DFT (PBEsol) gives Co2Pt2Cu3 [R3m] a formation enthalpy of 0.06 eV/atom. DFT (PBEsol) predicts that orthorhombic Pb$_2$SSe [Pmn2$_1$, orthorhombic] has a formation enthalpy of -0.53 eV/atom. MACE-MPA-0 (machine-learned potential) predicts that tetragonal MnNi$_2$ [I4$_1$/amd, tetragonal] has a formation enthalpy of -0.09 eV/atom. r2SCAN+rVV10 gives tetragonal NiAu$_4$Cu$_5$ [P4/mmm, tetragonal] a formation enthalpy of -0.02 eV/atom. DFT-LDA predicts that orthorhombic Ag$_2$In [Pnma, orthorhombic] (remark: doubtful: it includes the strain energy of another functional's geometry) has a formation enthalpy of -0.04 eV/atom. DFT (PBEsol) gives SrAgTeF [P4/nmm] a formation enthalpy of -1.95 eV/atom. MACE-MPA-0 (machine-learned potential) gives hexagonal Y$_{10}$Ga$_3$As$_3$ [P$\bar{6}$2m, hexagonal] a formation enthalpy of -0.84 eV/atom. DFT (r2SCAN) predicts that trigonal MgZn$_5$Se$_4$Te$_2$ [P31m, trigonal] has a formation enthalpy of -0.84 eV/atom. MS-B86bl predicts that LaNi2Ga [R-3m] (remark: doubtful: it includes the strain energy of another functional's geometry) has a formation enthalpy of -0.52 eV/atom. DFT (PBEsol) predicts that orthorhombic KNaTaNbO$_6$ [Pmmm, orthorhombic] has a formation enthalpy of -2.65 eV/atom. hybrid DFT (HSE06) gives SnGe2SiSe8 [P2] a formation enthalpy of -0.38 eV/atom. rev-vdW-DF2 gives WMoTe4 [Cmm2] (remark: doubtful: it includes the strain energy of another functional's geometry) a formation enthalpy of -0.06 eV/atom. PET-MAD-S 1.6 (machine-learned potential) gives tetragonal Ag$_2$ClBr [I$\bar{4}$2d, tetragonal] a formation enthalpy of -0.55 eV/atom. MACE-MPA-0 (machine-learned potential) gives cubic Np$_4$AsP$_3$ [Im$\bar{3}$m, cubic] a formation enthalpy of -0.66 eV/atom. DFT (PBEsol) predicts that tetragonal YOCl has a formation enthalpy of -3.21 eV/atom. When it is measured, the formation enthalpy is -1005 kJ/mol, or -3.472 eV/atom (powder, 298 K, solution calorimetry in 4 N HCl). PET-OMat-S (machine-learned potential) predicts that monoclinic Eu$_2$ZnIn$_3$ [Cm, monoclinic] has a formation enthalpy of -0.46 eV/atom. BLYP gives tetragonal Sn$_5$BiSb$_4$ [I4/mmm, tetragonal] (remark: doubtful: it includes the strain energy of another functional's geometry) a formation enthalpy of 0.17 eV/atom. hybrid DFT (HSE06) predicts that orthorhombic perovskite MgTiO3 [Pnma] has a formation enthalpy of -3.06 eV/atom. Measurements on MgTiO3 (geikielite, rhombohedral, R-3) find a formation enthalpy of -1573 kJ/mol (298 K). OFR2 predicts that tetragonal MoRh$_3$Zn$_2$ [P4/mmm, tetragonal] (remark: doubtful: it includes the strain energy of another functional's geometry) has a formation enthalpy of -0.32 eV/atom. mBEEF predicts that monoclinic Pd$_2$Ge$_2$S$_4$TeSe [Cm, monoclinic] (remark: doubtful: it includes the strain energy of another functional's geometry) has a formation enthalpy of -0.39 eV/atom. hybrid DFT (HSE06) gives tetragonal Cs$_4$KAu$_5$ [P4/mmm, tetragonal] (remark: doubtful: it includes the strain energy of another functional's geometry) a formation enthalpy of -0.25 eV/atom. DFT-LDA predicts that tetragonal LaRhGa$_3$ [I4mm, tetragonal] (remark: doubtful: it includes the strain energy of another functional's geometry) has a formation enthalpy of -0.71 eV/atom. hybrid DFT (HSE06) gives orthorhombic ZrNiIr [Imma, orthorhombic] (remark: doubtful: it includes the strain energy of another functional's geometry) a formation enthalpy of -0.67 eV/atom. DFT (PBEsol) predicts that Al2In2NPAs2 [Pmm2] has a formation enthalpy of -0.26 eV/atom.